First-principles data

- distrontium cuprate (Immm): LDA+U N(E) within ~0.2 eV of E$_F$ 0.120 states/eV per atom
- Cu2Sb-type manganese aluminum germanide (P4/nmm), +1% uniaxial strain along [100]: r²SCAN net magnetization 0.8 Bohr magnetons per atom [observed: unstrained MnAlGe (Cu2Sb type, P4/nmm): saturation moment per atom 0.567 μB (spontaneous moment)]
- NiCoPdV (Pmmm): LDA formation energy from the elements -0.2 eV atom⁻¹
- Pb3RuFe2O9 (P4/mmm): HSE06 net magnetization 0.8 Bohr magnetons per atom
- Au$_2$MnMg (Fm$\bar{3}$m): PBEsol formation energy from the elements -0.3 eV atom⁻¹
- ordered RbPbAs$_{0.5}$P$_{0.5}$ (R3m): PBEsol cell volume per atom 34 A^3/atom
- ZrPd5In (P4/mmm): PBEsol C$_{33}$ 189.8 GPa, C$_{44}$ 80.75 GPa, Hill-averaged Poisson ratio 0.325, longitudinal sound velocity v$_l$ (polycrystalline) 4.758 km s⁻¹, isotropic aggregate V$_S$ 2.424 km s⁻¹, θ$_D$ from the mean sound velocity 314.5 K
- AlLa$_2$Si$_2$ (Immm): HSE06 (remark: without LO-TO splitting) ω$_{max}$(Γ) 329 cm^-1
- C$_{16}$H$_{11}$ClO (P1): r²SCAN+D3(BJ)-ATM calculated direct gap E$_g$,dir 2.393 eV
- TaWCr2C4 (C2/m), on the lattice of TaWV2C4: PBEsol+DMFT calculated band gap 0.0 eV
- Ge$_2$MgSSe$_2$ (P$\bar{3}$m1): PBEsol conduction-band effective mass 0.15 m0
- Fe7Pd (I4/mmm): LDA cell volume per atom 11 A^3/atom
- AuCu3-type Sn$_3$U: PBEsol (remark: not the ground state; doubtful) net magnetization 0.3 Bohr magnetons per atom
- AlIn$_5$P$_4$Sb$_2$ (Cm), -0.5% uniaxial strain along [010]: r²SCAN (remark: doubtful: the gap is so narrow that the bands may be crossed or inverted) calculated direct gap E$_g$,dir 0.121 eV
- lanthanum zirconate (C2/m), +3% biaxial strain in the (001) plane: PBEsol cell volume per atom 18 A^3/atom [observed: unstrained La2Zr2O7 (Fd-3m): volume 14.35 Å³/atom (diffraction)]
- Na2ZnSiSe4 (I-4), at 2 GPa: PBEsol calculated band gap 2.1 eV
- Ca3CuN2O (P4/mmm): HSE06 formation energy from the elements -1.2 eV atom⁻¹
- Nb$_3$Sb$_2$ (R$\bar{3}$m), at 2 GPa: r²SCAN N(E) within ~0.2 eV of E$_F$ 0.652 states/eV per atom
- In2GaN3 (P3m1), on the lattice of In2AlN3: r²SCAN0 calculated direct gap E$_g$,dir 2.076 eV
- In2GaAs3 (C2/m), at 3 GPa: PBEsol cell volume per atom 21 A^3/atom
- CdLi$_2$GeS$_3$Te (Cm): HSE06 calculated density 3.758 g cm⁻³, average nearest-neighbor distance 2.360 Å, length of lattice vector a 8.199 Å, lattice parameter b 7.983 Å, c-axis lattice parameter 6.936 Å, interaxial angle β in the conventional cell 124.6 degrees
- manganese ditelluride (P$\bar{3}$m1): r²SCAN+rVV10 net magnetization 1.1 Bohr magnetons per atom
- rock-salt ZrS (Fm-3m): PBEsol (remark: doubtful) N(E) within ~0.2 eV of E$_F$ 0.678 states/eV per atom
- AlMg$_3$Ba$_4$ (P4/mmm): AM05 cell volume per atom 38 A^3/atom